First-principles data

NbCu3Po4 (space group P-43m) | HSE | calculated direct band gap: 1.75 eV | bandgap calculated with spin–orbit coupling (SOC): 0.86 eV
CsAg4I5 (space group P213) | HSE | calculated direct band gap: 2.95 eV
monoclinic BiSbTe3 (space group P2/m) | HSE | calculated direct band gap: 0.63 eV
cubic In4As3P (space group P-43m) | HSE | calculated direct band gap: 0.60 eV | bandgap calculated with spin–orbit coupling (SOC): 0.49 eV
tetragonal silicon disulfide (space group I-42d) | HSE | calculated direct band gap: 4.75 eV | calculated density: 0.73 g/cm³ | E_hull (compound itself excluded from the hull): 12 meV/atom [expt.: SiS2 (Ibam): density 2020 kg/m³ (298 K)]
Sr2CaF6 (space group Immm) | HSE | calculated direct band gap: 9.23 eV
cubic Ca3Al2Si3O12 (space group Ia-3d) | HSE | calculated direct band gap: 7.06 eV | calculated density: 3.60 g/cm³ | E_hull (compound itself excluded from the hull): -7 meV/atom [expt.: density 3.53 g/cm³ (grossularite (garnet))]
monoclinic Nb2W2O11 (space group C2/m) | HSE | calculated direct band gap: 4.13 eV | bandgap calculated with spin–orbit coupling (SOC): 3.25 eV
trigonal tungsten sulfoselenide (space group P321) | HSE | calculated direct band gap: 1.69 eV [expt.: WSeS (alloy, P63/mmc): optical gap 1.77 eV (1 layer, micro-photoluminescence peak)]
tetragonal La6Sc4Ga5BO24 (space group I-4c2) | HSE | calculated direct band gap: 4.52 eV | bandgap calculated with spin–orbit coupling (SOC): 4.50 eV | calculated density: 5.65 g/cm³ | E_hull (compound itself excluded from the hull): 46 meV/atom
orthorhombic YScWN4 (space group Pnma) | HSE | calculated direct band gap: 3.32 eV | bandgap calculated with spin–orbit coupling (SOC): 3.13 eV
orthorhombic titanium nitride fluoride (space group Pmmn) | HSE | calculated direct band gap: 1.73 eV